DFT results

Ni7Ge (space group #187), +1.2% equibiaxial strain in (0001)
functional: r2SCAN
remark: doubtful
atomic volume: 11.0 Å³ per atom

ScSF (space group #129)
functional: PBEsol
atomic volume: 13.4 Å³ per atom

Ni2Al3 (space group #139), -2.4% [100] uniaxial strain
functional: r2SCAN
atomic volume: 12.4 Å³ per atom

molysite (ferric chloride) (space group #148)
functional: rVV10
remark: not the ground state
atomic volume: 23.2 Å³ per atom
measured: volume = 23.12 Å³/atom (diffraction)

TiV2Fe (space group #71)
functional: r2SCAN
atomic volume: 13.0 Å³ per atom

Li2ZnGeTe4 (space group #121)
functional: HSE06
atomic volume: 29.5 Å³ per atom

Pd3NiSn2Sb6 (space group R-3), +1.5% biaxial strain in the (10-10) plane
functional: PBEsol
atomic volume: 22.2 Å³ per atom

VMoCu14 (space group #44)
functional: PET-OMat-S (machine-learned potential)
atomic volume: 12.4 Å³ per atom

Fe4Pt4Ni (space group #139), external pressure of 8 GPa
functional: PET-OMat-S (machine-learned potential)
atomic volume: 12.5 Å³ per atom

ytterbium(II) iodide (space group #58)
functional: HSE06
atomic volume: 41.2 Å³ per atom

BaPd2Ga (space group #166), -1.5% equibiaxial strain in (0001)
functional: PBEsol
atomic volume: 22.6 Å³ per atom

In5Ga3As5Sb3 (space group #160), -1.2% equibiaxial strain in (0001)
functional: r2SCAN
atomic volume: 28.3 Å³ per atom